Calculations on KAlSb₄ (Pnma) with DFT-HSE06 yield a calculated min. direct gap of 0.71 eV.

Calculations on LiGdUF₈ (I4̄) with r²SCAN+U (remark: the magnetic order is undecided) yield a site magnetic moment (max.) of 6.85 μB and a magnetisation μ0M of 0.37 T.

With PBEsol, with HSE06's band energies, we obtain for MgS (F-43m) (carriers: both) an ambipolar mobility μa of 16.2 cm2/V·s.

Calculations on rock-salt barium oxide (temperature: 300, carriers: electrons, doping: 19) with DFT-r2SCAN yield a calculated Eg^SOC of 2.40 eV. Measurements on it find a band gap of 4.2 eV (single crystal).

Calculations on Mg₄NiIn(103) (P4/mmm) (no spin) with DFT-r2SCAN yield a specific surface energy of 0.74 J/m^2.

With r²SCAN+U, we obtain for CaVP₂O₇ (P1̄) an elastic shear modulus of 49 GPa and an E of 122 GPa.

Calculations on the (103) surface of YCuAs2 (P4/nmm) with DFT-r2SCAN yield a specific surface energy of 0.99 J/m^2.

With r²SCAN+rVV10, we obtain for KAg₂SbS₄ (I4̄2m) (remark: with a line 85% as strong at 223 cm⁻¹) a wavenumber of the strongest IR band of 379 cm^-1.

Calculations on Sc2N (R-3m) with DFT-PBEsol yield a bulk modulus of 106 GPa.

With HSE06, on the structure from r²SCAN+U, we obtain for LaMo₂O₆ (P2₁) an optical dielectric constant of 5.13.

Calculations on HoIrSi₂ (Cmcm) with DFT-r2SCAN yield a ΔEf of -1.00 eV/atom.

With strained cells' levels (r²SCAN, without spin-orbit coupling), we obtain for Mg3Te2Se (Cmc21) (temperature: 600, bands: hse06, carriers: holes, doping: 19) a hole deformation potential of 2.2 eV.

Calculations on SmPdAl (Pnma) with DFT-r2SCAN yield an elastic shear modulus of 32 GPa and an E of 85 GPa.

Calculations on Fe5Ga2Si (C2/m) with DFT-r2SCAN yield a ΔEf of -0.06 eV/atom.

With r²SCAN+rVV10, we obtain for the (010) surface of AgZnInTe3 (Cm) a VBM depth below vacuum of 5.30 eV.

Calculations on Ag2S3 (Fdd2) with DFT-r2SCAN yield a bulk modulus of 25 GPa.

With r²SCAN+rVV10, we obtain for CsK₂SnTe₃ (P2₁/c) a largest eigenvalue of κ_lat (r2SCAN, phonon BTE, T = 300 K) of 0.25 W/(m K).

Calculations on CaTi2SnO6 (Amm2) with DFT-r2SCAN yield a theoretical density of 4.54 g/cc and an atomization energy per atom of 6.14 eV/atom.

With r²SCAN+rVV10, we obtain for Pd₃Ag₅ (R3̄m) a hyperbolic bandwidth of 0.00 eV, a C* value in CIELAB colour space of 2, a CIE 1976 lightness (L*) of 81, a color coordinate a* of 1, a b* (yellowness/blueness) of 2 and a minimum plasma energy over polarizations of 6.51 eV.

With DFT-r2SCAN, we obtain for Ti3InC2 (P63/mmc) a ΔEf of -0.89 eV/atom.

Calculations on Ho₂MgGeO₆ (P2₁/c) with Boltzmann equation in the hybrid HSE06 yield a relative coherence contribution to the lattice thermal conductivity at 300 K (BTE, HSE06) of 6.32 %, a HSE06 Boltzmann-transport lattice thermal conductivity anisotropy (highest/lowest direction) at 300 K of 1.05, a lowest principal lattice thermal conductivity κ_lat at T = 300 K with the HSE06 hybrid functional of 6.65 W/(m K), a mean frequency-normalised phonon linewidth at 300 K from HSE06 Boltzmann transport of 2.04 % and a HSE06-BTE ⟨κl⟩ at 300 K of 6.77 W/(m K).

With AMSET without the carriers' screening of phonons (r²SCAN's bands fitted to HSE06's, with spin-orbit coupling), we obtain for ilmenite-type TiSnO3 (R-3) a hole mobility at 600 K (AMSET) of 26 cm2/V·s, a (S²σ)_max for hole doping (AMSET, T = 600 K) of 2.5 μW/(cm K²), an AMSET thermopower at 600 K for 10¹⁹ cm⁻³ hole doping of 237 μV/K, a maximum p-type thermoelectric figure of merit at 600 K (assumed κL) of 0.13, a second-best-axis μp at 600 K computed with AMSET of 30 cm2/V·s and a hole POP scattering rate at 600 K (undoped crystal) of 141.7 per ps.

With DFT-r2SCAN, we obtain for cristobalite-type boron arsenate a highest zone-centre vibrational wavenumber excluding the longitudinal-optical (LO) shift of 975 cm^-1, a frequency of the most intense Raman mode in the 120–400 cm⁻¹ range of 218 cm^-1, a Raman efficiency of the most intense line between 120 and 400 cm⁻¹ of 36.1 10⁻⁹ per cm and steradian, an area of the dominant Raman band in the 120–400 cm⁻¹ window normalised to the whole-spectrum area of 7 % and a combined scattering efficiency of all Raman peaks from 120 to 400 cm⁻¹ (longitudinal optical phonons omitted) of 50.2 10⁻⁹ per cm and steradian.

With r²SCAN+rVV10, we obtain for Ge₃SbTe₆(203̄) (P2₁/m) a work function of 4.59 eV.

Calculations on Ge2Se3 (R-3m) with DFT-r2SCAN yield a volume per atom of 22.9 Å^3/atom.

With DFT-HSE06, we obtain for Sr₂YTaO₆ (strontium yttrium tantalate) (Fm3̄m) a calculated energy gap of 5.05 eV. Measurements on Sr2YTaO6 (P21/c) find an optical gap of 4.7 eV (at room temperature, from the onset of optical absorption).

Calculations on Cu₂SiTe₃ (Cc) with r²SCAN+rVV10 yield a dh of 0.9 pC/N, a max. piezoelectric shear coefficient d_shear of 3.9 pC/N and a maximum thickness-shear electromechanical coupling coefficient k² of 0.4 %.

Calculations on BiMg₂InN₄ (Pmn2₁) with DFT-r2SCAN yield an optical dielectric constant calculated with r2SCAN of 7.03.

With r²SCAN, Reuss's bound at 300 K, we obtain for KLi3PbO4 (P-1) a BR (300 K, r2SCAN) of 60.2 GPa.

Calculations on Ba₂YBiO₆ (R3̄) with DFT-r2SCAN yield an optical dielectric constant calculated with r2SCAN of 4.36.

With DFT-r2SCAN, we obtain for a (202̄1) slab of Ca₃Al₃TaSi₂O₁₄ (CTAS) (P321) a specific surface energy of 1.40 J/m^2.

With DFT-PBEsol, we obtain for NiAs-type IrSb(101̄0) a work function of 4.78 eV.